Within r²SCAN+rVV10, trigonal La2O3(0001)/cubic Si(111) is found to have a minimum distance across the interface d_min of 1.69 Å.

cubic LaSe(100)/rhombohedral KNdS2(10-14) was studied in r²SCAN+rVV10 (remark: this method failed a lab check: work of separation), where its ideal work of separation equals 1.23 J m-2.

Within r2SCAN, hexagonal AlTi6Ge (#187) is found to have a magnetic moment per atom of 0.00 μB per atom.

Within r²SCAN+rVV10 with HSE06 band edges, trigonal Mg4Ta2O9(0001)/cubic BN(111)A, fit 2 is found to have a valence band discontinuity ΔEv (positive if higher in Mg4Ta2O9) of -1.65 eV and a conduction band discontinuity ΔEc (positive if higher in Mg4Ta2O9) of -1.55 eV.

Within r²SCAN+rVV10, orthorhombic Pb2OClF(001)/tetragonal CuInS2(101) is found to have an ideal work of separation of 0.864 J m-2, a minimum distance across the interface d_min of 2.11 Å and an interfacial dipole energy of -0.116 eV.

Within r2SCAN, hexagonal Ti2Se (#194) is found to have a volume per atom of 17.5 Å³/atom. Experimentally, Ti2Se (Pnnm) has a volume of 16.46 Å³/atom (diffraction).

Within r²SCAN+rVV10, rhombohedral PtCoO2(01-12)/orthorhombic Cu2HgSiSe4(010) (remark: this method failed a lab check: work of separation) is found to have an ideal work of separation of 0.765 J m-2.

tetragonal BaZrN2(001)/orthorhombic BaTiO3(100), fit 3 was studied in r²SCAN+rVV10, where its ideal work of separation equals 1.05 J m-2, its minimum distance across the interface d_min equals 1.85 Å and its interfacial dipole energy equals -2.37 eV.